First-principles data

Task: estimate the HSE12s result for ZrNbN2 in P4/mmm.
Answer: theoretical E_gap 0.00 eV

Task: estimate the HSE06 result for InAlSb2 in P3m1 (-1.5% biaxial strain in the (0001) plane).
Answer: theoretical E_gap 1.09 eV

Task: estimate the rSCAN result for CdCl2 in P42/mnm.
Answer: theoretical E_gap 2.87 eV
Experiment gives CdCl2 (R-3m) a band gap of 6.4 eV (single crystal, near-normal-incidence reflectance).

Task: estimate the HSE06 result for KNaCdTe2 in I-4m2.
Answer: theoretical E_gap 1.76 eV

Task: estimate the DD-r2SCANH result for NaAg2BiBr6 in R3.
Answer: theoretical E_gap 4.32 eV

Task: estimate the MVS result for Li4BaBi2 in R-3m.
Answer: theoretical E_gap 1.08 eV

Q: What does HSE06 give for ordered Mg0.5Cd0.5Se in P-4m2?
A: The theoretical E_gap is 2.49 eV.

Task: estimate the r2SCAN-L result for ordered Hf0.5Ti1.5SiC3 in P3m1.
Answer: theoretical E_gap 0.86 eV

Task: estimate the evGW@r2SCAN result for Cd2ZnS2Te in I-4m2.
Answer: theoretical E_gap 1.82 eV

Task: estimate the HSE06 result for Ag2AlBS4 in I-4.
Answer: theoretical E_gap 3.25 eV

Task: estimate the PBEsol+D3(BJ) result for In2Al4Se3S3 in Cm.
Answer: theoretical E_gap 1.49 eV

Q: What does HSE06 give for HgGa2S2Se2 in C2?
A: The theoretical E_gap is 2.16 eV.